DFT results

1. BeZnO2 (space group I-42d), (110) surface, 6.1 Å film: GGA-PBEsol E$_{vac}$ − E$_{VBM}$ 6.3 eV
2. Al2Si2O7 (space group C2/c), (001) surface, 8.8 Å film: optB88-vdW E$_{vac}$ − E$_{VBM}$ 7.2 eV
3. ordered InSb$_{0.5}$As$_{0.25}$P$_{0.25}$ (space group P$\bar{4}$2m): LDA volume per atom 30 A^3/atom
4. NbWS$_{4}$, scandium-on-niobium substitution (Sc$_\text{Nb}$) in a sheet, site fraction 1/6: GGA-PBEsol average DOS within approximately ±0.4 eV of the Fermi level 0.422 states/eV per atom
5. AuGaTe$_{2}$(11$\bar{2}$0) surface (space group R3m), t$_{film}$ = 9.1 Å: GGA-PBEsol E$_{vac}$ − E$_{VBM}$ 5.1 eV
6. Rh$_{2}$Cu$_{3}$Al$_{5}$ (space group Cm): MACE-MPA-0 (machine-learned potential) (remark: without LO-TO splitting) highest-frequency Γ mode without LO–TO splitting 372 cm-1
7. NaGeSiN$_{3}$ (space group Cm): PET-OMAD-S (machine-learned potential) VRH shear modulus G 93.79 GPa, isotropic Young's modulus in the Voigt–Reuss–Hill (VRH) scheme 236.4 GPa, VRH Poisson's ratio 0.260, longitudinal sound velocity v$_{l}$ (polycrystalline) 8.487 km s⁻¹, v$_{t}$ (polycrystal) 4.831 km s⁻¹, elastic-constant Debye temperature T$_{D}$ 710.1 K
8. ordered Hf$_{0.5}$Ti$_{0.5}$N (space group P1): GGA-PBE cell parameter a 3.127 Å, b-axis length 5.415 Å, c-axis length 8.203 Å
9. ordered In$_{0.2}$Al$_{0.8}$Sb (space group Cm), neutral missing aluminum atom (v$_\text{Al}$) (site 1 of 4), simulation box of 30 atoms: GGA-PBE avg. 1NN radial relaxation around the defect (+ outward, − inward) -0.237 Å, largest displacement of a host atom 0.256 Å
10. RhPd, slab cut parallel to the (110) plane, ~8 Å slab cut parallel to the {100} planes of the cubic parent structure: GGA-PBEsol cell parameter a 3.801 Å, b-axis length 3.839 Å, average distance from each atom to its closest neighbor 2.650 Å, thickness t measured between outermost atomic centres 5.826 Å
11. zinc aluminate spinel: GGA-PBEsol cell parameter a 8.097 Å; vs experimental value: a = 8.086 Å (spinel, X-ray diffraction)
12. Hf2CuAl3 (space group R-3m), Zn substituting for Al, 1 in 12: PET-MAD-S 1.6 (machine-learned potential) substitution energy E$_{sub}$ 0.5 eV
13. ordered CoGe$_{0.25}$Si$_{0.75}$ (space group R3), platinum-on-cobalt substitution (Pt$_\text{Co}$) (next to 6 Co, 1 Ge and 6 Si), site fraction 1/16: GGA-PBE cell parameter a 6.370 Å, c-axis length 7.889 Å, mean dopant–neighbour distance over the 13 closest atoms 2.650 Å, lattice volume change on a per-atom basis 1.988 %
14. C15 HfV2 (space group Fd-3m): LDA average DOS within approximately ±0.4 eV of the Fermi level 1.819 states/eV per atom
15. Pt2SSe3 (space group Pm), sheet, 1 layer: LDA (remark: doubtful) E$_{vac}$ − E$_{VBM}$ 5.8 eV
16. beta-LiAl (space group Fd-3m), neutral Li interstitial, 32-atom cell, Al-rich: PET-OMat-S (machine-learned potential) E$_{form}$ 2.0 eV
17. SiO$_{2}$ (silicon(IV) oxide) (space group I4$_{1}$/amd), (1 0 0) face, t$_{film}$ = 3.5 Å: non-SCC DFTB (tight binding) surface formation energy 0.9 J/m²; vs experimental value: SiO2 (phase not stated): mean surface energy 0.287 J/m²
18. β-caesium chloride(0 0 1) surface, t$_{film}$ = 10.6 Å: GGA-PBE surface formation energy 0.1 J/m²
19. ordered HfSeTe$_{0.75}$S$_{0.25}$ (space group P3m1): PBE+D3(BJ) cell parameter a 7.510 Å, c-axis length 6.357 Å, mass per unit volume 7.725 g cm⁻³, average distance from each atom to its closest neighbor 2.671 Å, average layer-to-layer distance 6.357 Å
20. GaBi (gallium bismide) (space group P4/nmm), (1 0 0) face, t$_{film}$ = 7.0 Å: MS2 (remark: doubtful: it includes the strain energy of another functional's geometry) surface formation energy 0.6 J/m²
21. Ta$_{2}$NbC$_{3}$ (space group P$\bar{3}$m1), neutral missing carbon atom (v$_\text{C}$) (next to 3 Nb and 3 Ta), 24-atom cell, chemical potentials of the pure elements: optB88-vdW (remark: doubtful: it includes the strain energy of another functional's geometry) E$_{form}$ 0.9 eV
22. Ga4AlSb5 (space group Cm), neutral Ga vacancy (site 1 of 2), 30-atom cell: r²SCAN avg. 1NN radial relaxation around the defect (+ outward, − inward) -0.312 Å, largest displacement of a host atom 0.355 Å
23. Ba3CaTi4O12 (space group Im-3m): PBEsol+U effective mass of electrons 0.63 m_0
24. fcc Ir (space group Fm-3m), (110) surface, 4.1 Å film: SevenNet-l3i5 (machine-learned potential) surface formation energy 2.7 J/m²
25. TaWSe$_{4}$ (space group P$\bar{6}$m2), neutral missing tungsten atom (v$_\text{W}$), 24-atom cell, chemical potentials of the pure elements: r2SCAN+rVV10 (remark: doubtful: it includes the strain energy of another functional's geometry) E$_{form}$ 4.8 eV
26. ZrSi2 (space group Cmcm), Ge substituting for Si (next to 4 Si and 4 Zr), 12.5% Ge: GGA-PBE (remark: doubtful: the k-mesh, or the interpolation on it, may be too coarse) average DOS within approximately ±0.4 eV of the Fermi level 0.263 states/eV per atom
27. β-divanadium pentoxide: HSEsol computed band gap E$_{g}$ 2.7 eV; vs experimental value: V2O5 (layered bulk V2O5, Pmmn): optical gap 2.35 eV (optical measurement from earlier literature)
28. GaAlS3 (space group Cm), (010) surface, 3.6 Å film: PBE+D3(BJ) (remark: doubtful: it includes the strain energy of another functional's geometry) surface formation energy 0.6 J/m²
29. WNi (space group P4/mmm), neutral missing nickel atom (v$_\text{Ni}$), 32-atom simulation cell, W-rich chemical potentials: rev-vdW-DF2 (remark: doubtful: it includes the strain energy of another functional's geometry) E$_{form}$ 2.4 eV
30. Cu3Au-type Pt$_{3}$Zn(1 1 1) surface, t$_{film}$ = 6.7 Å: GGA-PBEsol average distance from each atom to its closest neighbor 2.707 Å, film thickness (nucleus to nucleus) 4.589 Å, shortest nearest-neighbor distance 2.696 Å
31. MgB2Si2 (space group P21/c), neutral Si-on-Mg antisite, 30-atom cell, from the pure elements: r²SCAN E$_{form}$ 1.1 eV
32. Mo (space group Im-3m), (111) surface, 6.3 Å film: BLYP average DOS within approximately ±0.2 eV of the Fermi level 1.087 states/eV per atom